Calculated properties

compound & symmetry & case & measured & method & remark & result \\
\hline
CuHg2AlSe4 & Cm & +2% uniaxial strain along [001] & - & SG4 & - & volume 24.9 Å³/atom \\
La$_2$NiCdO$_6$ (lanthanum nickel cadmium oxide) & R$\bar{3}$ & at the lattice parameters of La$_2$NiZnO$_6$ & - & DFT (PBEsol) & doubtful & hole mass (harmonic mean over directions) 2.890 m_e \\
Cl$_4$I$_2$K$_2$W & I4/mmm & - & - & r2SCAN meta-GGA & - & density of states within about 0.2 eV of the Fermi level 1.072 states/eV per atom \\
C$_6$GeSi$_5$Sn$_2$ & R3m & at p = 5 GPa & - & GFN1-xTB (tight binding) & - & density of states within about 0.4 eV of the Fermi level 0.075 states/eV per atom \\
sodium hexafluorotantalate & Fm$\bar{3}$m & - & - & DD-r²SCANH & - & theoretical band gap 13.08 eV \\
MgVO$_3$ (magnesium vanadium oxide) & Cmcm & -1% equibiaxial strain in (010) & - & OFR2 & - & theoretical band gap 1.54 eV \\
magnesium oxide & Pm$\bar{3}$m & at p = 12 GPa & MgO (Fm-3m) at ambient pressure: volume 9.35 Å³/atom (300 K, diffraction) & AFQMC & - & volume 8.5 Å³/atom \\
NbNi2Al8 & Immm & +4.5% biaxial strain in the (100) plane & - & r2SCAN meta-GGA & doubtful: the average over energy may be far from the value at the Fermi level itself, and can even change the other way & density of states within about 0.4 eV of the Fermi level 0.300 states/eV per atom \\
AsP$_2$Sr & P$\bar{1}$ & - & - & HSE06 hybrid DFT & - & volume 23.5 Å³/atom \\
LiNbO3-type zinc metagermanate & - & - & - & r2SCAN meta-GGA & - & theoretical smallest direct gap 2.376 eV \\
Fe$_3$NiSi$_4$ (iron nickel silicide) & R3 & at p = 5 GPa & - & GAM & - & density of states within about 0.2 eV of the Fermi level 0.533 states/eV per atom; spin polarisation near the Fermi level -67.09 %; largest spin moment on one atom 0.802 μB \\
Br$_2$HfI$_4$In$_2$ & C2/m & under biaxial strain of +3% in the (100) plane, other dimensions fixed & - & DFT (PBEsol) & - & energy relative to the unstrained cell 5.836 meV/atom; mean in-plane stress, positive in tension 0.790 GPa \\
V-Ga compound VGa$_{12}$ & Im$\bar{3}$ & - & - & r2SCAN meta-GGA & doubtful & volume 16.8 Å³/atom \\
Ba-Ni-Sn compound BaNiSn$_2$ & Cmcm & - & - & HISS & - & theoretical band gap 0.00 eV \\
Ge$_2$HfO$_8$Ti & I$\bar{4}$ & -1.6% equibiaxial strain in (001) & - & DFT (PBEsol) & - & volume 9.6 Å³/atom \\
C$_2$H$_6$Hg$_2$O$_6$S$_2$ & C2/c & - & - & r²SCAN+D3(BJ) & - & lowest optical phonon at the zone centre (negative if imaginary) 31.09 cm⁻¹ \\
C$_2$H$_6$N$_4$Se$_2$ & P2$_1$/c & +1.5% equibiaxial strain in (001) & - & rVV10 & - & theoretical smallest direct gap 1.092 eV \\
HgPb$_2$SeTe$_2$ & Imm2 & - & - & r²SCAN+SOC & - & energy of formation -0.30 eV/atom \\
anti-K2NiF4-type Br$_2$K$_4$O & - & +1% strain applied along the [110] axis & - & r2SCAN meta-GGA & - & energy relative to the unstrained cell 0.180 meV/atom; uniaxial stress, positive in tension 0.226 GPa \\
zinc-blende mercury sulfide & - & - & HgS (phase not stated): Debye temperature 152 K (calorimetric, extrapolated to 0 K) & rev-vdW-DF2 & - & elastic Debye temperature 150.6 K \\
Sc-Ti-Ag compound ScTiAg$_4$ & P4/mmm & - & - & PBEsol+SOC & - & density of states within about 0.2 eV of the Fermi level 0.456 states/eV per atom; largest spin moment on one atom 0.433 μB; largest orbital moment on one atom, in size 0.012 μB \\
C$_{14}$H$_{20}$CuF$_{12}$N$_2$O$_2$ & P2/c & - & a = 12.078 Å (single crystal, 295 K, single-crystal X-ray diffraction, on the paper's own axes) & HSE06+D3 & - & lattice constant a 11.83 Å; lattice constant b 6.822 Å; lattice constant c 13.98 Å; density 1.839 g/cm³; mean distance to the nearest neighbour 1.201 Å; β of the conventional cell 120.2 ° \\
MgLa$_3$N (magnesium lanthanum nitride) & Pmmm & - & - & r2SCAN meta-GGA & - & lattice constant a 3.705 Å; lattice constant b 5.171 Å; lattice constant c 7.348 Å; density 5.366 g/cm³; mean distance to the nearest neighbour 2.788 Å; shortest distance from N to its first shell of neighbours 2.559 Å \\
C$_9$H$_5$N & P$\bar{1}$ & at p = 0.5 GPa & - & RS-DDH & - & theoretical band gap 5.05 eV \\